DFT results

With PET-OMAD-S (machine-learned potential), we obtain for a neutral S_Pb center (site 2 of 2) in monoclinic Pb3Sn3S3Te2Se (Cm) (36-atom supercell, referenced to the pure elements) a ΔE_f of 1.82 eV.

Calculations on a neutral V_Lu center (next to 2 Ni) in cubic Lu4NiCd (F-43m) (24-site supercell) with DFT-PBE yield a calculated HOMO-LUMO gap of 0.000 eV.

Calculations on O substituting for N (site 2 of 4) in MoWN2 (P3m1) (1 in 16) with r²SCAN+D3(BJ)-ATM yield a substitutional energy of -0.24 eV.

With CHGNet 0.3.0+D3(BJ) (machine-learned potential), we obtain for InGaS2 (P-3m1) a mean atomic volume of 23.3 Å³/atom.

Calculations on As substituting for Te (next to 3 Bi and 3 Sn) in a sheet of SnBiSbTe4 (1 in 16) with DFT-PBE yield a unit cell dimension a of 4.391 angstrom, a distance between the outermost atomic planes of 11.15 angstrom, an avg. dopant–NN distance (6 neighbors) of 3.067 angstrom and a ΔA_atom/A_atom of -0.862 %.

With PW91, we obtain for La3ScGe3 (P-6m2) a calculated band gap of 0.00 eV.

With PBE+D3(BJ), we obtain for monoclinic As2Se3 (C2/m) a unit cell dimension a of 13.24 angstrom, a lattice constant b of 3.750 angstrom, a unit-cell edge length c of 9.274 angstrom, a volumetric mass density of 5.611 g cm⁻³, an average nearest-neighbor distance of 2.537 angstrom and a β (conventional cell) of 96.04 °. When As2Se3 (C2/m) is measured, a = 13.37, b = 3.73, c = 9.31 Å (powder, diffraction, on the paper's own axes). When As2Se3 (amorphous) is measured, the density is 4.6 g/cm³.

With DFT-PBE, we obtain for a neutral V_Ga center (site 1 of 3) in rhombohedral ordered Ga1.5Al0.5O3 (R3) (40-site supercell) a mean radial displacement of the defect's first coordination shell (positive outward) of 0.174 angstrom and a greatest distance moved by any host atom of 0.346 angstrom.

With DFT-PBEsol, we obtain for a neutral Si vacancy in SiGe (Pmma) (under +3% of biaxial strain in the (010) plane ({110} on the underlying cubic axes), 32-atom cell) (remark: doubtful) a net spin magnetization integrated over the cell of 0.370 μB and a max. atomic spin moment m_s of 0.044 μB.

Calculations on the orthorhombic In5NP3As(010) surface (Imm2) (8.2 Å thin film) with DFT-PBEsol yield a valence band maximum below the vacuum level of 4.92 eV.

Calculations on Sb substituting for Si (site 2 of 2) in SnSi2N4 (P21/m) (1 in 8) with AM05 (remark: doubtful: it includes the strain energy of another functional's geometry) yield a substitutional energy of 5.65 eV.

Calculations on the rhombohedral ordered Zn0.5Cd0.5Se(11-20) surface (R3m) (8.3 Å thin film) with Stillinger-Weber (force field) yield an E_surf of 0.83 J/m2.

Calculations on monoclinic ZnSnO3 (C2/m) with SevenNet-0+D3(BJ) (machine-learned potential) yield a formation energy of -1.64 eV atom⁻¹.

Calculations on the hexagonal ZrN(10-10) surface (P63/mmc) (5.5 Å thin film) with DFT (r2SCAN) yield a WF of 3.87 eV. As measured, ZrN (Fm-3m) has a work function of 3.9 eV.

Calculations on a Pb_Cu center in delafossite YCuO2 (R-3m) (1 of 7 replaced) with LAK yield a calculated maximum gap around the Fermi energy of 1.522 eV and a calculated HOMO-LUMO gap of 0.000 eV. In experiments on undoped YCuO2 (phase not stated), the optical gap is 3.5 eV.

Calculations on the tetragonal InZrCN(110) surface (P4/mmm) (4.6 Å thin film) with DFT-PBE (remark: doubtful) yield an electronic density of states near the Fermi level (within about 0.2 eV) of 0.086 states/eV per atom.